DFT results

| formula | symmetry | case | measured | functional | remark | result |
|---|---|---|---|---|---|---|
| MnSnF₆ (manganese tin fluoride) | #2 | - | - | vdW-DF2 | doubtful: it includes the strain energy of another functional's geometry | formation energy -2.61 eV/atom |
| Be₂Mg₂Se₃Te | #160 | -2% [11̄00] uniaxial strain | - | r²SCAN | without LO-TO splitting | highest zone-center phonon 551 cm-1 |
| LiCd2AlO4 | I-42m | - | - | r2SCAN+D3(BJ)-ATM | - | electron effective mass 0.31 m_e |
| Na₆OS₂ | #164 | - | - | SCAN+rVV10 | - | hole mass (harmonic mean over directions) 0.948 m_e |
| CaCu₂SiTe₄ | #121 | - | - | LDA | - | elastic constant C44 -24.53 GPa |
| wurtzite aluminium phosphide | - | - | - | PET-MAD-S 1.6 (machine-learned potential) | - | volume 20.6 Å³/atom |
| Ba2CaPbTe4 | P2/m | - | - | LDA (VWN) | - | theoretical band gap 1.74 eV |
| BaSrW2O8 | I-4 | - | - | optPBE-vdW | - | formation energy -2.90 eV/atom |
| In3Te4 | R-3m | +1% biaxial strain in the (0001) plane | - | r2SCAN+D3(BJ) | - | volume 31.3 Å³/atom |
| Ti₂AlN (titanium aluminum nitride) | #194 | under +2.25% shear between [0001] and [112̄0] | - | r²SCAN | - | density of states within about 0.2 eV of the Fermi level 0.445 states/eV per atom; energy relative to the unstrained cell 2.873 meV/atom; shear stress 3.136 GPa |
| KN3 | R-3m | - | KN3 (I4/mcm): volume = 16.62 Å³/atom (diffraction) | PBEsol | - | volume 20.0 Å³/atom |
| WMo₂O₈ (tungsten molybdenum oxide) | #164 | biaxially strained by +1.5% in the (0001) plane | - | BEEF-vdW | - | density of states within about 0.4 eV of the Fermi level 0.300 states/eV per atom |
| Na2RhO2F | P-3m1 | - | - | PBEsol | - | lowest optical phonon at the zone centre (negative if imaginary) 115.9 cm⁻¹; mean lattice thermal conductivity at 300 K 17.60 W/(m K); lattice thermal conductivity across the c axis at 300 K 23.98 W/(m K); lattice thermal conductivity along the c axis at 300 K 4.826 W/(m K); mean lattice thermal conductivity at 300 K with a single isotope of each element 17.61 W/(m K); mean electronic relative permittivity 4.929 |
| MnAl | P4/mmm | at 10 GPa | - | PBEsol+DMFT | - | largest lasting moment of a d shell in the paramagnet 1.769 μB; largest instantaneous moment of a d shell 2.436 μB; mass enhancement of the quasiparticles 3.987 |
| Ti₂Hg intermetallic | #139 | - | - | HISS | - | theoretical band gap 0.00 eV |
| Ir₇Al intermetallic | #225 | - | - | PBEsol | - | lowest optical phonon at the zone centre (negative if imaginary) 93.16 cm⁻¹; electron-phonon coupling constant λ 0.381; electrons' mean free path at 300 K 7.998 nm |